Calculated properties

Task: estimate the r²SCAN result for an isolated sheet of monoclinic MnCoNiSe3 (P2_1/m, no. 11) (2 monolayers) (remark: doubtful).
Answer: net magnetization 0.74 Bohr magnetons per atom

Q: What does GGA-PBEsol give for the tetragonal FePt2 (001) surface (I4/mmm, no. 139) (17.0 Å thick film)?
A: The net magnetization is 1.23 Bohr magnetons per atom.

Q: What does r²SCAN give for the rhombohedral Co4PtNi2 (11-20) surface (R3m, no. 160) (6.4 Å thick film)?
A: The net magnetization is 1.38 Bohr magnetons per atom.

Task: estimate the GGA-PBEsol result for a (110)-oriented film of ErPd2Sn (~9 Å thick, outermost Er replaced by Li) (remark: doubtful).
Answer: net magnetization 0.32 Bohr magnetons per atom

Task: estimate the r²SCAN result for the L10 FeNi (110) surface (5.2 Å thick film).
Answer: net magnetization 1.86 Bohr magnetons per atom

Task: estimate the GGA-PBEsol result for monoclinic MnFe7Pd6Ni2 (C2, no. 5).
Answer: net magnetization 1.65 Bohr magnetons per atom

Task: estimate the vdW-DF-cx result for monoclinic TaMn2Fe2Cd (C2, no. 5).
Answer: net magnetization 0.77 Bohr magnetons per atom

Q: What does r²SCAN give for the monoclinic Co3Pt4Ni2 (100) surface (C2/m, no. 12) (7.8 Å thick film)?
A: The net magnetization is 1.07 Bohr magnetons per atom.

Q: What does GGA-PBEsol give for the (11-20) surface of CoCuAl5 (R3m) (4.2 Å film) (remark: doubtful)?
A: The net magnetization is 0.15 Bohr magnetons per atom.

Task: estimate the GGA-PBEsol result for the cubic Cr2Pt6B (111) surface (Fm-3m, no. 225) (9.2 Å thick film).
Answer: net magnetization 0.72 Bohr magnetons per atom

Q: What does PBEsol+SOC give for orthorhombic Cr3Co5 (Cmmm, no. 65)?
A: The net magnetization is 0.00 Bohr magnetons per atom.

Q: What does r²SCAN give for cubic Co11Pb5 (Pm-3m, no. 221)?
A: The net magnetization is 1.06 Bohr magnetons per atom.

Q: What does AM05 give for the tetragonal Co2Ni (110) surface (I4/mmm, no. 139) (8.6 Å thick film)?
A: The net magnetization is 1.35 Bohr magnetons per atom.

Q: What does GGA-PBEsol give for the tetragonal U2Ni2Sn (100) surface (P4/mbm, no. 127) (10.0 Å thick film)?
A: The net magnetization is 0.39 Bohr magnetons per atom.

In experiments on FeGe (P213), the net moment is 0.5 μB/atom (on a bulk sample).
Task: estimate the PBEsol+SOC result for hexagonal FeGe (P6/mmm).
Answer: net magnetization 0.64 Bohr magnetons per atom

Q: What does GGA-PBEsol give for the (101) surface of Tb2BiO2 (I4/mmm) (7.4 Å film)?
A: The net magnetization is 2.38 Bohr magnetons per atom.

Q: What does r²SCAN give for the (010) surface of MoInO4 (Cmmm) (6.8 Å film)?
A: The net magnetization is 0.17 Bohr magnetons per atom.

Q: What does DFT-LDA give for cubic MnFeAs (F-43m, no. 216)?
A: The net magnetization is 0.67 Bohr magnetons per atom.

Task: estimate the MVS result for the tetragonal CsCo2S2 (101) surface (I4/mmm, no. 139) (10.7 Å thick film).
Answer: net magnetization 1.00 Bohr magnetons per atom

Q: What does r²SCAN give for tetragonal TiCrAl4Ga2 (P4/mmm, no. 123)?
A: The net magnetization is 0.26 Bohr magnetons per atom.

Task: estimate the r²SCAN result for a (110)-oriented film of RhNiAl2 (~12 Å thick, outermost Al replaced by Co).
Answer: net magnetization 0.39 Bohr magnetons per atom

Task: estimate the r²SCAN result for the cubic MgNbCo2 (110) surface (Fm-3m, no. 225) (6.3 Å thick film).
Answer: net magnetization 0.45 Bohr magnetons per atom

Q: What does GGA-PBEsol give for the tetragonal Ti2Au3 (100) surface (P4/nmm, no. 129) (8.4 Å thick film)?
A: The net magnetization is 0.12 Bohr magnetons per atom.

Task: estimate the r²SCAN result for Mn2AlO6 (P-31m).
Answer: net magnetization 0.56 Bohr magnetons per atom